Simulation summary

CrB-type VB, +1.5% biaxial strain in the (001) plane, other dimensions held
functional: PBE
mean NN distance: 2.023 Å
smallest first-neighbour distance of vanadium: 2.252 Å
longest V–X distance (X = first-shell neighbor): 2.375 Å

Ge2InSb3Se8 in No. 21
functional: SCAN
density of states within about 0.4 eV of the Fermi energy: 0.231 states/eV per atom

Ba2OsInO6 in No. 225
functional: MACE-MPA-0 (machine-learned potential)
remark: not the ground state
volume per atom: 15 Å³/atom

FeMn7C2 in No. 123
functional: MACE-MPA-0 (machine-learned potential)
softest optical mode frequency at q = 0 (negative if unstable): 20.81 cm⁻¹

YAl3Te4 in No. 97
functional: SevenNet-0 (machine-learned potential)
volume per atom: 28 Å³/atom

SnWTe4 in No. 10
functional: rev-vdW-DF2
softest optical mode frequency at q = 0 (negative if unstable): 36.23 cm⁻¹

ZrTaIrZn in P4mm
functional: PBEsol
E_f: -0.3 eV atom⁻¹

ZnTe in No. 216
functional: PBEsol
volume per atom: 28 Å³/atom
measured: volume 28.08 Å³/atom (diffraction)

Sn3GeO8 in No. 12, -2.4% uniaxial strain along [010]
functional: LDA
theoretical direct band gap: 1.022 eV

half-Heusler YPtBi
functional: PBEsol
remark: without LO-TO splitting
highest optical phonon frequency at Γ: 164 cm⁻¹

ScGaN2 in P3m1, +3% biaxial strain in the (11-20) plane, other dimensions held
functional: PBE
mean NN distance: 2.042 Å
smallest first-neighbour distance of scandium: 2.089 Å
longest Sc–X distance (X = first-shell neighbor): 2.198 Å

CoCu2 in No. 225
functional: PBEsol
E_f: 0.7 eV atom⁻¹

As3Ga3N4Sb2 in No. 156, at 2 GPa
functional: r2SCAN+rVV10
remark: doubtful
smallest first-neighbour distance of antimony: 2.728 Å

Ge2BiGaTe5 in No. 156
functional: LDA
remark: doubtful: it includes the strain energy of another functional's geometry
E_f: -0.1 eV atom⁻¹

CaCdO2 in No. 123
functional: PBE
density of states within about 0.2 eV of the Fermi energy: 0.086 states/eV per atom

Mg4CdZnO6 in No. 164, +1% uniaxial strain along [11-20]
functional: PBEsol
average electron effective mass: 0.35 m_0

ZnSnPAs in No. 24, -1% biaxial strain in the (001) plane
functional: PBE
strain energy E_s: 1.514 meV/atom
mean in-plane normal stress in the tension-positive convention: -0.954 GPa

Sn5Si7 in No. 8, -1% biaxial strain in the (001) plane
functional: PET-OMAD-S (machine-learned potential)
volume per atom: 25 Å³/atom

rutile RuO2, -0.5% uniaxial strain along [001]
functional: optB88-vdW
density of states within about 0.2 eV of the Fermi energy: 0.553 states/eV per atom
strain energy E_s: 0.406 meV/atom
uniaxial stress (+ tensile, − compressive): -1.899 GPa

K2ClBr in R-3m, -0.5% biaxial strain in the (0001) plane
functional: r2SCAN+D3(BJ)
strain energy E_s: 0.184 meV/atom
mean in-plane normal stress in the tension-positive convention: -0.123 GPa

Sc2ZnAl in No. 123
functional: SevenNet-l3i5 (machine-learned potential)
E_f: -0.5 eV atom⁻¹

ZrTa2N3 in P-3m1
functional: PET-OMAD-S (machine-learned potential)
softest optical mode frequency at q = 0 (negative if unstable): 102.3 cm⁻¹

Cd2Ta2O7 in No. 227, +4.5% biaxial strain in the (110) plane
functional: PBE
theoretical band gap: 1.7 eV
measured: unstrained Cd2Ta2O7 (Fd-3m): band gap 3.35 eV

Al in Im-3m
functional: rSCAN
density of states within about 0.2 eV of the Fermi energy: 0.385 states/eV per atom
total-energy difference E − E_P63/mmc: 101.3 meV/atom

L12 Ni3Ge
functional: vdW-DF2
remark: doubtful
density of states within about 0.2 eV of the Fermi energy: 0.533 states/eV per atom

K2SrCdSb2 in Pmc21
functional: PET-MAD-S 1.6 (machine-learned potential)
E_f: -0.8 eV atom⁻¹

rock-salt ScP in Fm-3m, at 12 GPa
functional: rSCAN
density of states within about 0.2 eV of the Fermi energy: 0.111 states/eV per atom

GaAlN2 in No. 31, +3% biaxial strain in the (100) plane
functional: GLLB-SC
average electron effective mass: 0.25 m_0

tetragonal PbTiO3, at 7.5 GPa
functional: PBE0
theoretical direct band gap: 3.591 eV

CsAuBr2Cl in No. 8, at 1 GPa
functional: PBEsol
remark: doubtful: the gap is so narrow that the bands may be crossed or inverted
theoretical band gap: 0.1 eV

HfNiGeSi in No. 31, -2.4% biaxial strain in the (010) plane
functional: PBEsol
lattice constant a: 3.786 Å
lattice constant b: 5.844 Å
c-axis lattice parameter: 5.162 Å
calculated density: 9.826 g/cm³
mean NN distance: 2.417 Å
smallest first-neighbour distance of nickel: 2.312 Å

TlAg3Se2 in No. 12, -2.4% biaxial strain in the (001) plane
functional: r²SCAN
strain energy E_s: 4.261 meV/atom
mean in-plane normal stress in the tension-positive convention: -1.224 GPa